First-principles data

Formula	Space group	Case	measured	Method	Remark	Result
double perovskite Ba2ZnWO6	-	-	a = 8.118 Å (powder XRD)	r2SCAN	-	a-axis lattice constant 8.137 Å
Zn3S2Te	R3m	-	-	r2SCAN	-	a-axis lattice constant 3.984 Å; c lattice constant 29.39 Å
MgLa2Zn4Si3	C222	Al replacing Si (4-fold site), 1 in every 9 substituted	-	PBEsol	-	a-axis lattice constant 5.945 Å; lattice constant b 5.950 Å; c lattice constant 10.63 Å; average of the 4 shortest interatomic distances from the doping site 2.610 Å; change in cell volume per atom 0.715 %
LaScGa6	P4/mmm	-	-	r2SCAN	-	a-axis lattice constant 4.283 Å; c lattice constant 8.507 Å
NbRh	P4/mmm	Cu replacing Rh, 1 in every 16 substituted	-	r2SCAN	-	a-axis lattice constant 2.841 Å; c lattice constant 3.860 Å; average of the 12 shortest interatomic distances from the doping site 2.803 Å; change in cell volume per atom -0.332 %
RuNi2Cu	P4/mmm	-	-	r2SCAN	-	a-axis lattice constant 2.582 Å; c lattice constant 6.921 Å; density 10.15 g/cc; mean NN distance 2.504 Å; smallest interatomic separation 2.492 Å
VMnFeGa	F-43m	Mg replacing Mn, 1 in every 8 substituted	-	PBEsol	-	a-axis lattice constant 5.716 Å; average of the 8 shortest interatomic distances from the doping site 2.552 Å; change in cell volume per atom 1.636 %
BaV2O6	C2/m	F replacing O (site 2 of 3), 1 in every 36 substituted	-	PBEsol	-	a-axis lattice constant 11.77 Å; lattice constant b 3.782 Å; c lattice constant 7.396 Å; average of the 3 shortest interatomic distances from the doping site 2.084 Å; change in cell volume per atom 0.637 %
CaZn3Ga	I4mm	-	-	r2SCAN	-	a-axis lattice constant 4.177 Å; c lattice constant 10.69 Å
Cu2ZnSnSe4	I-42m	O substituting for Se, 1 in 16	-	r2SCAN	-	a-axis lattice constant 5.638 Å; c lattice constant 11.23 Å; average of the 4 shortest interatomic distances from the doping site 2.088 Å; change in cell volume per atom -3.515 %
Ag2ZrCl6	R-3	-	-	HSE06	-	a-axis lattice constant 6.833 Å; c lattice constant 17.87 Å; density 3.583 g/cc; mean NN distance 2.505 Å; smallest interatomic separation 2.472 Å
Ba2PN3	P-1	-	-	HSE06	-	a-axis lattice constant 5.933 Å; lattice constant b 6.197 Å; c lattice constant 6.944 Å
In8P5As3	P3m1	-	-	r2SCAN	-	a-axis lattice constant 4.221 Å; c lattice constant 27.75 Å
BiNiF6	R-3	Cd replacing Ni, 1 in every 4 substituted	-	r2SCAN	-	a-axis lattice constant 5.146 Å; c lattice constant 15.05 Å; average of the 6 shortest interatomic distances from the doping site 2.205 Å; change in cell volume per atom -0.697 %
Fe3Al	Fm-3m	Ni replacing Al, 1 in every 8 substituted	-	r2SCAN	-	a-axis lattice constant 5.781 Å; average of the 8 shortest interatomic distances from the doping site 2.429 Å; change in cell volume per atom -0.083 %
Pd2In3	P-3m1	vanadium replacing In (6-fold site), 1 in every 18 substituted	-	r2SCAN	-	a-axis lattice constant 4.560 Å; c lattice constant 5.517 Å; average of the 6 shortest interatomic distances from the doping site 2.774 Å; change in cell volume per atom -0.503 %
6R-TaSe2	-	-	a = 3.46, c = 37.9 Å (6R, phase reported at Ta excess x 0.03-0.25)	r2SCAN+D3(BJ)	-	a-axis lattice constant 3.465 Å; c lattice constant 37.87 Å
Ti6Cr2C3N5	P1	-	-	PBEsol	-	a-axis lattice constant 2.975 Å; lattice constant b 6.633 Å; c lattice constant 7.849 Å
In2CrMnO6	P1	-	-	HSE06	-	a-axis lattice constant 5.156 Å; lattice constant b 5.282 Å; c lattice constant 5.420 Å
TiPtTe4	P-3m1	As substituting for Te (next to 3 Ti), 1 in 16	-	r2SCAN+D3(BJ)	-	a-axis lattice constant 3.927 Å; c lattice constant 11.72 Å; average of the 3 shortest interatomic distances from the doping site 2.526 Å; change in cell volume per atom -1.542 %
Sc2CS	P63/mmc	-	-	r2SCAN	-	a-axis lattice constant 3.448 Å; c lattice constant 11.93 Å; density 3.625 g/cc; mean NN distance 2.416 Å; smallest interatomic separation 2.335 Å
Pt4NiAg	P4/mmm	-	-	r2SCAN	-	a-axis lattice constant 2.754 Å; c lattice constant 11.75 Å; density 17.65 g/cc; mean NN distance 2.676 Å; smallest interatomic separation 2.598 Å
Mn3CoSi4	R3	Ir replacing Co, 1 in every 4 substituted	-	r2SCAN	-	a-axis lattice constant 6.430 Å; c lattice constant 7.839 Å; average of the 13 shortest interatomic distances from the doping site 2.654 Å; change in cell volume per atom 1.702 %
Y4AsP2Se	P2/m	S replacing Se, 1 in every 4 substituted	-	r2SCAN	-	a-axis lattice constant 6.999 Å; lattice constant b 4.042 Å; c lattice constant 7.018 Å; average of the 6 shortest interatomic distances from the doping site 2.882 Å; change in cell volume per atom -0.671 %
Ba2YPdO6	Fm-3m	Sc replacing Y, 1 in every 4 substituted	-	r2SCAN	-	a-axis lattice constant 8.300 Å; average of the 6 shortest interatomic distances from the doping site 2.123 Å; change in cell volume per atom -1.680 %
Ti5Mo2C7	R-3m	vanadium replacing Ti (site 1 of 3), V doping level: 6.67%	-	r2SCAN	-	a-axis lattice constant 3.053 Å; c lattice constant 52.66 Å; average of the 6 shortest interatomic distances from the doping site 2.128 Å; change in cell volume per atom -0.559 %
Sb2Se2Te	R-3m	Ru replacing Sb, 1 in every 14 substituted	-	r2SCAN+rVV10	-	a-axis lattice constant 4.086 Å; c lattice constant 29.35 Å; average of the 6 shortest interatomic distances from the doping site 2.622 Å; change in cell volume per atom -2.870 %
L21 MnRu2Ga	-	In replacing Ga, 1 in every 8 substituted	-	r2SCAN	not the ground state	a-axis lattice constant 5.994 Å; average of the 8 shortest interatomic distances from the doping site 2.672 Å; change in cell volume per atom 1.634 %
CaYRhPd	F-43m	Au substituting for Pd, 1 in 8	-	r2SCAN	-	a-axis lattice constant 6.904 Å; average of the 8 shortest interatomic distances from the doping site 3.015 Å; change in cell volume per atom 0.514 %
rutile (TiO2)	-	Lu replacing Ti, 1 in every 8 substituted	-	PBEsol	-	a-axis lattice constant 4.655 Å; c lattice constant 2.999 Å; average of the 6 shortest interatomic distances from the doping site 2.152 Å; change in cell volume per atom 4.858 %
TiRhPdCu	Pmmm	-	-	r2SCAN	-	a-axis lattice constant 3.497 Å; lattice constant b 3.847 Å; c lattice constant 4.071 Å
BeCdZn2S4	R3m	Sb replacing S (next to 1 Be and 3 Zn), 1 in every 16 substituted	-	r2SCAN	-	a-axis lattice constant 3.810 Å; c lattice constant 38.42 Å; average of the 4 shortest interatomic distances from the doping site 2.481 Å; change in cell volume per atom 2.659 %